First-principles data

At the PBE+D3(BJ) level, a neutral vacant O site (Va_O) (site 4 of 6) in monoclinic MgSnO2 [Pm] (pure-element reservoirs, 24-atom supercell) shows an E_form of 5.95 eV.

According to r²SCAN, a (010)-oriented monoclinic ordered Hf0.5Ti0.5S2 surface [Pc] (12.4 Å thick film) has a surface energy per unit area of 0.88 J/m2.

Measurements on GaSe (phase not stated) find an ionisation energy of 5.4 eV. At the HSE06@PBE level, a sheet of γ-GaSe [R3m] (1 layer) shows an ionisation energy of 6.24 eV.

At the GGA-PBE level, orthorhombic Al3AsP2 [Cmc2_1] shows a bulk modulus B0 of 77 GPa.

At the PBE+D2 level, a neutral vacant O site (Va_O) (site 4 of 4) in trigonal ordered Mg2Ge0.5Si0.5O4 [P3m1] (periodic cell with 28 atoms) shows a theoretical widest gap in the density of states around EF of 2.968 eV and a theoretical E_LUMO − E_HOMO of 2.968 eV.

According to PBE+D3(BJ), monoclinic ordered Mg0.6Zn0.4O [C2/m] (remark: doubtful: it includes the strain energy of another functional's geometry) has a formation energy per atom of -2.18 eV per atom.

Experimentally, the (10-10) surface of ZnO (P63mc) has an ionisation energy of 7.82 eV ((10-10) face). At the DFT-LDA level, the (10-10) surface of wurtzite ZnO [P63mc] (5.6 Å film) shows an ionisation energy of 6.27 eV.

According to GGA-PBE, a (010)-oriented orthorhombic CoNiSi surface [Pnma] (5.5 Å thick film) has a density of states within about 0.2 eV of the Fermi energy of 1.160 states/eV per atom.

According to r²SCAN, hexagonal In7Bi [P-6m2] has a density of states within about 0.4 eV of the Fermi energy of 0.500 states/eV per atom.

At the DFT-LDA level, Se substituting for P in GaAl2PAs2 [Cm] (1 in 6) shows a theoretical widest gap in the density of states around EF of 1.420 eV and a theoretical E_LUMO − E_HOMO of 0.000 eV.

According to PBE+D3, a (11-20)-oriented rhombohedral ordered Cd0.5Zn0.5Te surface [R3m] (8.9 Å thick film) has an ionisation energy of 5.25 eV.

Experimentally, Fe0.3333Co0.3333Ni0.3333 (alloy, Fm-3m) has a saturation moment per atom of 1.7 μB (5 K, SQUID magnetometry). At the LAK level, trigonal FeCoNi [P3m1] shows a magnetic moment per atom of 1.79 Bohr magnetons per atom.

At the r²SCAN level, a neutral Mg-on-Ti antisite in normal spinel Mg2TiO4 [Fd-3m] (28-atom cell) shows a M_tot per cell of 2 μB and a largest atomic spin magnetic moment of 0.391 μB.

According to PBE+D3(BJ), Mo2SSe3 [Cm] has an average interlayer spacing of 6.266 Å.

In experiments on AgCl (Fm-3m), the ionisation energy is 7.55 eV (UPS). According to GGA-PBEsol, a (001)-oriented rock-salt AgCl surface [Fm-3m] (8.2 Å thick film) has an ionisation energy of 5.37 eV.

According to SevenNet-l3i5 (machine-learned potential), Se substituting for Cl (Se_Cl) (next to 3 Ca and 3 Sr) in rhombohedral ordered Ba0.5Sr0.5CaNCl [R3m] (1 of 8 replaced) has a substitution energy E_sub of 1.11 eV.